Computed values

- RuZrBa2O6 (space group Fm-3m, cubic), (001) biaxial strain, ε = -3%: DFT (PBE) ρ 6.913 g cm⁻³, average nearest-neighbour interatomic distance 2.164 Å, d_min(Ru–first shell) 1.963 Å, maximum distance from Ru to its first-shell neighbors 2.055 Å, out-of-plane strain normal to (001) 1.906 %
- InAlGaN3 (space group P3m1, trigonal): DFT (PBEsol) ρ 6.961 g cm⁻³, average nearest-neighbour interatomic distance 2.124 Å, cell parameter a 3.046 Å, c-axis lattice parameter 7.530 Å, mean distance d_avg of the 6 nearest atoms from the Ga site 2.131 Å
- full-Heusler SnNi2V: DFT (PBE) (remark: not the ground state) ρ 8.611 g cm⁻³, average nearest-neighbour interatomic distance 2.620 Å, cell parameter a 6.050 Å, mean distance d_avg of the 8 nearest atoms from the V site 2.620 Å [lab value: a = 6.04 Å (L2_1)]
- AlGa2NAs2 (space group Pm, monoclinic): r2SCAN meta-GGA ρ 5.026 g cm⁻³, average nearest-neighbour interatomic distance 2.161 Å, cell parameter a 6.471 Å, cell parameter along the b axis 3.712 Å, c-axis lattice parameter 9.086 Å, lattice parameter β (conventional cell) 90.80 deg
- SrCaNb2O6 (space group Fm-3m): DFT (PBEsol) ρ 5.315 g cm⁻³, average nearest-neighbour interatomic distance 2.165 Å, cell parameter a 7.999 Å, mean distance d_avg of the 6 nearest atoms from the Nb site 2.000 Å
- niobium pentoxide (Nb2O5) (space group Pmmn, orthorhombic): r2SCAN meta-GGA ρ 4.495 g cm⁻³, cell parameter a 3.823 Å, cell parameter along the b axis 12.92 Å, c-axis lattice parameter 3.977 Å, mean distance d_avg of the 6 nearest atoms from the Nb site 2.011 Å [lab value: Nb2O5 (phase not stated): density = 4.47 g/cm³]
- Cd3SSeTe (space group Cc, monoclinic): DFT (PBEsol) ρ 5.526 g cm⁻³, average nearest-neighbour interatomic distance 2.594 Å, cell parameter a 7.504 Å, cell parameter along the b axis 13.03 Å, c-axis lattice parameter 7.500 Å, lattice parameter β (conventional cell) 109.3 deg
- AlYB2N4 (space group P3m1, trigonal): PBE+D3(BJ) ρ 3.965 g cm⁻³, average nearest-neighbour interatomic distance 1.766 Å, cell parameter a 2.849 Å, c-axis lattice parameter 23.06 Å, d_avg (Y site to first-shell neighbours) 2.145 Å
- GaAlAs2 (space group P3m1): DFT (PBE) ρ 4.327 g cm⁻³, average nearest-neighbour interatomic distance 2.483 Å, cell parameter a 4.049 Å, c-axis lattice parameter 13.32 Å, mean distance d_avg of the 4 nearest atoms from the As site 2.486 Å
- rutile GeO2 (space group P42/mnm): DFT-LDA ρ 6.295 g cm⁻³, average nearest-neighbour interatomic distance 1.875 Å, cell parameter a 4.384 Å, c-axis lattice parameter 2.872 Å, mean distance d_avg of the 6 nearest atoms from the Ge site 1.881 Å [lab value: density = 6.239 g/cm³ (α, tetragonal, 293 K), a = 4.395, c = 2.86 Å (X-ray diffraction)]
- TiN (space group P63/mmc): DFT (PBEsol) ρ 5.523 g cm⁻³, average nearest-neighbour interatomic distance 2.105 Å, cell parameter a 2.912 Å, c-axis lattice parameter 5.067 Å, mean distance d_avg of the 6 nearest atoms from the Ti site 2.105 Å [lab value: TiN (face-centred cubic, Fm-3m): density = 5.4 g/cm³ (298 K)]
- Al2CaS4 (space group Fd-3m): DFT (PBE) ρ 2.477 g cm⁻³, average nearest-neighbour interatomic distance 2.499 Å, cell parameter a 10.60 Å, mean distance d_avg of the 6 nearest atoms from the Al site 2.479 Å